[rVV10] C5H4N2O2 (P21/m) (remark: without LO-TO splitting): top zone-centre optical mode = 3166 1/cm
[DFT-HSE06] Be3Hg5S7Se (P3m1): calculated direct band gap = 0.196 eV
[DFT-r2SCAN] Pb2SeS3 (Pma2) (remark: doubtful: the gap is so narrow that the bands may be inverted): electron band mass = 0.16 m₀
[OFR2] Sc2GeSe (P3m1), on the lattice of Sc2GeTe: calculated E_g = 0.00 eV
[DFT-HSE06] Mg2HgZnS4 (Cm), -1.5% biaxial strain in the (010) plane: photon energy at which the absorption coefficient reaches 10 μm⁻¹ = 3.504 eV, 589 nm reflectivity = 15.65 %, real part of the complex refractive index at 589 nm = 2.309, extinction coefficient k at 589 nm = 0.000, real part of the complex refractive index at 193 nm = 2.783, extinction coefficient k at 193 nm = 0.826
[DFT-r2SCAN] MnSO4 (manganese(II) sulfate) (Cmcm): volume = 12.0 Å^3/atom [experiment: volume = 12.09 Å³/atom (diffraction)]
[DFT-r2SCAN] HfZr3S6Se2 (P3m1): hole conductivity effective mass (directional harmonic mean) = 0.279 m₀
[RPA@r²SCAN] NaLiHfF6 (P312): E_f = -3.59 eV/atom
[r²SCAN+D3(BJ)] C30H18 (P21/c), at 2 GPa: electron band mass = 1.73 m₀
[DFT-r2SCAN] TiMn2Fe5 (I4/mmm), -3% biaxial strain in the (001) plane (remark: doubtful): net spin moment = 2.30 μ_B/atom
[AM05] YBO2Se (Cmc21), +2.4% uniaxial strain along [010], other dimensions held (remark: doubtful): hole conductivity effective mass (directional harmonic mean) = 0.697 m₀
[DFT-PBEsol] HfCdMg2 (P4/mmm): E_f = 0.03 eV/atom
[DFT-HSE06] YZrNO2 (I212121), at 8 GPa: lattice parameter a = 5.594 Å, b = 5.690 Å, c-axis length = 7.977 Å, density = 5.916 g/cc, mean distance to the closest neighbouring atom = 2.116 Å
[PET-OMat-S (machine-learned potential)] Nb2Mo5Co (Pmmm) (remark: without LO-TO splitting): top zone-centre optical mode = 259 1/cm
[PET-MAD-S 1.6 (machine-learned potential)] Rh6CoNiAl8 (I4/mmm), +3% biaxial strain in the (001) plane, other dimensions held: total energy per atom referenced to zero strain = 27.70 meV per atom, average in-plane normal stress (+ tensile, − compressive) = 10.86 GPa
[SevenNet-l3i5 (machine-learned potential)] MnRh7 (Fm-3m): volume = 14.1 Å^3/atom
[PBEsol0] CuInGa4Se8 (P-42m): calculated direct band gap = 1.920 eV
[SevenNet-l3i5+D3(BJ) (machine-learned potential)] RbKH2I4 (I422), -1.5% uniaxial strain along [100]: volume = 34.5 Å^3/atom
[DFT-r2SCAN] willemite-II Si3N4 (I-43d), +0.5% biaxial strain in the (001) plane (remark: doubtful): electron band mass = 0.59 m₀ [experiment: Si3N4 (amorphous): electron mass = 0.5 m_e (film, approximate value)]
[DFT-r2SCAN] Ta5Mn4Ni (P4/mmm), at 8 GPa: volume = 13.8 Å^3/atom
[SCAN] RbIBr2 (rubidium dibromoiodide) (R-3m) (remark: doubtful: it includes the strain energy of another functional's geometry): E_f = -1.20 eV/atom
[DFT-r2SCAN] Ca5Au4Mg (P4/mmm), +1.2% uniaxial strain along [001]: volume = 25.1 Å^3/atom
[PET-MAD-S 1.6 (machine-learned potential)] CaBrCl (Cmmm) (remark: without LO-TO splitting): top zone-centre optical mode = 235 1/cm
[DFT-HSE06] SrTa2O6 (strontium metatantalate) (P-31m), +2.4% biaxial strain in the (10-10) plane, other dimensions held: calculated E_g = 5.97 eV [experiment: unstrained SrTa2O6 (Pnma): band gap = 4.4 eV (powder, diffuse-reflection absorption spectroscopy)]
[DFT-r2SCAN] TaW2 (Fd-3m): ν_H = 0.343, aggregate compressional wave velocity V_P = 4.770 km/s, polycrystalline shear wave velocity = 2.330 km/s, Debye temperature from elastic constants = 301.1 K
[r²SCAN+D3(BJ)] SOI2 (P21/m), on the lattice of SOBr2: electron band mass = 1.22 m₀
[DFT-PBEsol] CoPt7 (Fm-3m), -2% biaxial strain in the (001) plane (remark: doubtful): net spin moment = 0.47 μ_B/atom
[DFT-HSE06] TaPt6Sb (P4/mmm): volume = 16.1 Å^3/atom
[DFT-r2SCAN] Ge4SnSTe4 (R-3m), at 2 GPa: lattice parameter a = 4.148 Å, c-axis length = 50.76 Å, density = 6.269 g/cc, mean distance to the closest neighbouring atom = 2.901 Å, shortest Te–neighbor distance in the first coordination shell = 2.942 Å, d_max from Te to its first coordination shell = 3.098 Å
[HSE06+D3] ZrS3 (zirconium trisulfide) (P21/m): electron band mass = 0.71 m₀
[DFT-HSE06] ZnIn3AsTe4 (P1), P1 order with 50% unlike pairs: calculated E_g = 1.44 eV
[DFT-HSE06] MgZn4Se2Te3 (R3m), +2% uniaxial strain along [11-20]: calculated E_g = 1.52 eV